Calculated properties

## Ga5AlAs6 (gallium aluminum arsenide) [P3m1, No. 156]
PET-OMat-S (machine-learned potential) results
average volume per atom: 23.8 Å^3/atom

## Mo4SSe7 [Cm], at 4 GPa
vdW-DF results
average volume per atom: 20.8 Å^3/atom

## Cd5ZnSe6 (cadmium zinc selenide) [R3, No. 146]
PET-MAD-S 1.6 (machine-learned potential) results
average volume per atom: 27.7 Å^3/atom

## Sn2GeSiO8 [Pm, No. 6]
rigid-ion Morse (force field) results
average volume per atom: 10.4 Å^3/atom

## ordered Sn0.25Si0.75 [P-4m2, No. 115]
GFN1-xTB (tight binding) results
average volume per atom: 24.1 Å^3/atom

## β-Mg3As2 [P-3m1]
DFT-PBEsol results
average volume per atom: 21.0 Å^3/atom
measured: Mg3As2 (Pn-3m): volume = 22.70 Å³/atom (diffraction)

## Ti4Nb2CN [P-3m1]
DFT (LDA) results
average volume per atom: 13.4 Å^3/atom

## intermetallic CuAl5 [Pmmn, No. 59], at 3 GPa
PET-OMat-S (machine-learned potential) results
average volume per atom: 15.1 Å^3/atom

## Pb3Si5 (lead silicide) [Amm2, No. 38]
MACE-MPA-0 (machine-learned potential) results
average volume per atom: 27.6 Å^3/atom

## HfZrNbN3 [P3m1]
DFT-PBEsol results
average volume per atom: 11.2 Å^3/atom

## zinc-blende AlP [F-43m]
r2SCAN+D3(BJ) results
average volume per atom: 20.3 Å^3/atom

## PdAu [Imm2]
EAM (force field) results
average volume per atom: 15.8 Å^3/atom

## ordered Si0.5Sn0.5 [C2/c, No. 15]
RPBE results
average volume per atom: 28.3 Å^3/atom

## intermetallic FePtPdNi [Pmmm, No. 47]
EAM (force field) results
average volume per atom: 12.9 Å^3/atom

## TaNb4CrN6 (tantalum niobium chromium nitride) [P3m1, No. 156], -0.8% uniaxial strain along [11-20]
DFT-r2SCAN results
average volume per atom: 10.4 Å^3/atom

## InGaS3 (indium gallium sulfide) [R-3, No. 148], -1.5% uniaxial strain along [0001]
DFT-PBE results
average volume per atom: 20.6 Å^3/atom